Calculated properties

* dhcp Pd [P63/mmc]: r2SCAN mean atomic volume 15 A^3/atom [observed: Pd (Fm-3m): volume = 14.75 Å³/atom (diffraction)]
* C<sub>8</sub>H<sub>10</sub> [P2<sub>1</sub>/c, No. 14], pressurized to 1 GPa: HSE06+D3 a-axis length 5.348 Å, unit-cell edge length b 14.10 Å, lattice constant c 8.581 Å, theoretical density 1.218 g cm⁻³, mean NN distance 1.103 Å, shortest H nearest-neighbour distance 1.080 Å [observed: C8H10 (P21/c): a = 5.614, b = 14.97 Å (160 K, X-ray diffraction, on the paper's own axes)]
* YRu2Hg3 [P6/mmm]: PBEsol N(E) within ~0.2 eV of E<sub>F</sub> 0.969 states/eV per atom, spin polarization near E<sub>F</sub> -2.95 %, largest local magnetic moment (spin contribution) 0.729 μB
* Ga<sub>2</sub>ZnAu [Cmcm, No. 63]: HSE06 lowest zone-centre optic mode frequency (negative when imaginary) 55.77 1/cm
* MgZrZn [P4/nmm]: HSE06 computed energy gap 0.0 eV
* In2Al4As5Sb [P3m1]: SOGGA mean atomic volume 25 A^3/atom
* HgSrKSb [P-43m, No. 215]: TASK computed energy gap 1.9 eV
* NbW3SSe7 [P3m1]: GFN1-xTB (tight binding) mean atomic volume 18 A^3/atom
* Au<sub>2</sub>Ag<sub>5</sub> [I4/mmm, No. 139], -1% isotropic strain within the (100) plane: HISS computed energy gap 0.0 eV
* Nb<sub>2</sub>BaLi<sub>2</sub>O<sub>7</sub> [I4/mmm, No. 139], lattice parameters set to Li<sub>2</sub>SrNb<sub>2</sub>O<sub>7</sub> values: PBEsol electron effective mass m* 0.40 mₑ
* In<sub>5</sub>P<sub>4</sub>As [R-3m, No. 166]: HSE06 (remark: doubtful: it includes the strain energy of another functional's geometry) formation energy from the elements 0.0 eV per atom
* AlCuAg<sub>2</sub>Se<sub>4</sub> [I-4, No. 82], ε = +3.6% along [001], all other strain components zero: PBEsol N(E) within ~0.2 eV of E<sub>F</sub> 0.740 states/eV per atom, strain energy 6.526 meV/atom, σ<sub>uniaxial</sub> (tensile > 0) 2.524 GPa